Simulation summary

LC-ωPBE run on Li2Rb2OBr2 in I4/mmm finished: theoretical band gap E_g = 8.6 eV
HSE06 run on Al4CuIr5 in P4/mmm finished: theoretical band gap E_g = 0.0 eV
MACE-MPA-0 (machine-learned potential) run on B2 CoFe in Pm-3m, -1.2% biaxial strain in the (110) plane finished: average volume per atom = 11 A^3/atom [measured: unstrained CoFe (Pm-3m): volume 11.66 Å³/atom (diffraction)]
PBEsol run on ZnPt2ScPr in F222 finished: net magnetization = 0.5 Bohr magnetons per atom
evGW0@r²SCAN run on Hg3PbTeSe3 in Cm finished: theoretical direct band gap = 1.516 eV
vdW-DF2 run on AlInSbBi in Pmm2 finished: incompressibility = 30 GPa
LDA run on Al2CaC2 in P-3m1 finished: Θ_D (elastic) = 872.8 K
PBEsol run on SiC in Imm2, +1.6% biaxial strain in the (100) plane finished: energy relative to the unstrained structure = 9.028 meV per atom, direction-averaged in-plane stress σ_ip (positive for tension) = 8.185 GPa
r2SCAN run on ZnHg2SeTe2 in Imm2 finished: lowest zone-center optical phonon frequency (negative if imaginary) = 14.62 cm⁻¹
HSE06 run on B2NP in P3m1 finished: a-axis lattice constant = 2.874 angstrom, cell parameter along the c axis = 4.843 angstrom, crystallographic density D_x = 3.193 g/cm^3, avg. NN distance r_NN = 1.687 angstrom, smallest first-neighbour distance of nitrogen = 1.589 angstrom, maximum first-shell N–neighbour separation r_max = 1.730 angstrom
r2SCAN run on InTa3B in Pm-3m finished: DOS near E_F (about ±0.2 eV) = 1.008 states/eV per atom, direction-averaged Drude plasma frequency = 3.611 eV, bulk resistivity × MFP, directional mean = 10.71 10⁻¹⁶ Ω m²
HSE06+D3 run on ZrS2Br2 in C2/m finished: lowest zone-center optical phonon frequency (negative if imaginary) = 57.78 cm⁻¹
r²SCAN+D3(BJ)-ATM run on ZrHfLa2O7 in Cm finished: direction-averaged optical dielectric constant = 3.547, zero-frequency electronic refractive index (directional average) = 1.883
PET-MAD-S 1.6 (machine-learned potential) run on SrAg2AlGe in C2 finished: average volume per atom = 22 A^3/atom
HSE06 run on In2BN2P in Imm2 finished: theoretical direct band gap = 0.803 eV
HSE06 run on Cu3As in Pm-3m finished: lowest zone-center optical phonon frequency (negative if imaginary) = -74.70 cm⁻¹